Calculated properties

| Compound | Symmetry | Case | Theory | Remark | Result | experiment |
|---|---|---|---|---|---|---|
| fcc Ni | - | - | LDA | - | mean density of states in a window of roughly ±0.2 eV centred on EF 1.593 states/eV per atom; mean carrier speed at the Fermi energy 2.973 10⁵ m/s; spin polarisation near the Fermi level -79.45 %; polycrystalline shear modulus in the Voigt-Reuss-Hill approximation 113.3 GPa; isotropic Young's modulus in the Voigt–Reuss–Hill (VRH) scheme 296.8 GPa; C11 353.0 GPa | shear modulus 76 GPa (typical value), Young's modulus 210 GPa (approximate), C11 247 GPa (cubic, single crystal, 298 K) |
| WMoO4 | I-4m2 | at 5 GPa | rSCAN | - | mean density of states in a window of roughly ±0.2 eV centred on EF 0.295 states/eV per atom | - |
| AlInN2 | R-3m, no. 166 | uniaxial strain ε = +1.5% along [0001] | PBE | - | atomic volume 11.0 Å^3/atom | - |
| Ga2PAs | P3m1 | - | PBE | - | calculated smallest valence-to-conduction band gap at the same k-point 0.701 eV | GaP0.5As0.5 (alloy, F-43m): smallest direct gap 2.04 eV (polycrystal, 1e+17 carriers per cm³, 300 K, electroreflectance) |
| Ga7BN8 | Pm, no. 6 | - | r2SCAN | - | hole effective mass mh* harmonically averaged over directions 0.534 m0 | - |
| Na2NiAlF7 | Imma | +1.2% shear strain between [100] and [001] | PBEsol | - | magnetization M 0.18 μB per atom | unstrained Na2NiAlF7 (Imma): saturation moment per atom 0.0136 μB (spontaneous moment, extrapolated to 0 K, magnetisation) |
| Ti3Ag | Pm-3m, no. 221 | +1% biaxial strain parallel to (001) | PBEsol | doubtful: differences from other cells or methods may come from unequal k-meshes, smearings or other settings | magnetization M 0.00 μB per atom | - |
| fluorite-type CoSi2 | Fm-3m, no. 225 | -4.5% biaxial strain parallel to (001) | PET-OMat-S (machine-learned potential) | without LO-TO splitting | top zone-centre optical mode 370 cm^-1 | - |
| I-AuBr | I4_1/amd, no. 141 | - | optB88-vdW | - | hole effective mass mh* harmonically averaged over directions 0.496 m0 | - |
| InGa2P3 | I-4m2 | -3.6% uniaxial strain along [100], other dimensions held | PBEsol | without LO-TO splitting | top zone-centre optical mode 374 cm^-1 | - |
| CaPbSn2O6 | P4/mmm, no. 123 | - | r2SCAN | - | me* 0.27 m0 | - |
| 3R-MoSSe | R3m | - | TPSS | - | calculated smallest valence-to-conduction band gap at the same k-point 1.674 eV | - |
| ScIn2GaO6 | R3, no. 146 | +1% biaxial strain parallel to (0001) | PBE | - | atomic volume 12.3 Å^3/atom | - |
| Hf2Ti2MoN5 | I4mm | - | PET-OMat-S (machine-learned potential) | - | formation energy from the elements -1.47 eV/atom | - |
| CoNiGe2 | Pmc21 | +2% biaxial strain in the (100) plane | WC | - | mean density of states in a window of roughly ±0.2 eV centred on EF 0.425 states/eV per atom | - |
| TaRuN2 | P3m1, no. 156 | - | TPSS | - | calculated band gap Eg 0.00 eV | - |
| AlWCO | P3m1, no. 156 | - | PET-OMAD-S (machine-learned potential) | - | lowest optical phonon frequency at Γ (imaginary shown as negative) 81.98 cm^-1 | - |
| CrPtAs | P-62m | on the lattice of CrNiAs | AM05 | - | mean density of states in a window of roughly ±0.2 eV centred on EF 0.490 states/eV per atom; spin polarisation near the Fermi level 55.20 %; largest atomic spin magnetic moment 2.790 Bohr magnetons | - |
| Na2GeO3 | Cmc2_1, no. 36 | - | PBEsol | - | me* 0.42 m0 | - |
| Mg3N2O8 | P2_1/c, no. 14 | - | PBE | without LO-TO splitting | top zone-centre optical mode 1004 cm^-1 | - |
| SnMgO2 | P2_1/m, no. 11 | - | r²SCAN+D3(BJ) | - | me* 0.60 m0 | - |
| berndtite (SnS2) | P-3m1, no. 164 | -0.5% biaxial strain parallel to (0001) | HSE06@PBE | - | calculated band gap Eg 2.07 eV | unstrained SnS2 (P-3m1): band gap 2.2 eV (298 K, direct) |
| LaMnCo | Imma, no. 74 | under biaxial strain of +3% in the (001) plane, other dimensions fixed | LDA (VWN) | - | mean density of states in a window of roughly ±0.2 eV centred on EF 1.026 states/eV per atom; spin polarisation near the Fermi level -13.44 %; largest atomic spin magnetic moment 2.845 Bohr magnetons | - |
| SiC7 | P-43m, no. 215 | - | GFN1-xTB (tight binding) | - | atomic volume 7.0 Å^3/atom | - |
| In2Ga3Sb3N8 | Pm, no. 6 | - | PET-OMAD-S (machine-learned potential) | - | formation energy from the elements 0.09 eV/atom | - |
| spinel CoRh2O4 | - | -1% biaxial strain parallel to (001) | PBEsol | - | largest atomic spin magnetic moment 2.275 Bohr magnetons; elastic strain energy 1.936 meV/atom; average in-plane stress (tensile positive) -2.694 GPa | unstrained CoRh2O4 (cubic spinel, Fd-3m): ordered moment 3.11 μB (for Co, 4 K, neutron powder diffraction) |
| CsRbSn2Cl6 | P4/mmm, no. 123 | at a pressure of 3 GPa | PBEsol | - | unit-cell parameter a 5.325 angstrom; unit cell dimension c 10.66 angstrom; crystallographic density Dx 3.674 g cm⁻³; mean nearest-neighbour (NN) spacing 2.877 angstrom; distance from rubidium to the closest atom in its first coordination shell 3.724 angstrom; longest Rb–neighbour distance in the first coordination sphere 3.765 angstrom | - |
| Ti4CrN5 | I4/m, no. 87 | - | SevenNet-l3i5 (machine-learned potential) | - | formation energy from the elements -1.48 eV/atom | - |
| CoNiGeSi | P2_1, no. 4 | uniaxial strain ε = -2.4% along [100] | PET-OMat-S (machine-learned potential) | - | atomic volume 11.9 Å^3/atom | - |
| CdSiCS | P3m1, no. 156 | uniaxial strain ε = -1.5% along [0001] | GW (G₀W₀@PBEsol) | - | calculated smallest valence-to-conduction band gap at the same k-point 2.113 eV | - |
| KNbO3 | Pm-3m | +1.2% uniaxial strain along [111] | PET-MAD-S 1.6 (machine-learned potential) | - | elastic strain energy 1.236 meV/atom; stress along the uniaxial loading direction (positive for tension) 2.597 GPa | - |
| CsCl-type LaHg | Pm-3m | - | PBE+D3 | - | formation energy from the elements -0.50 eV/atom | - |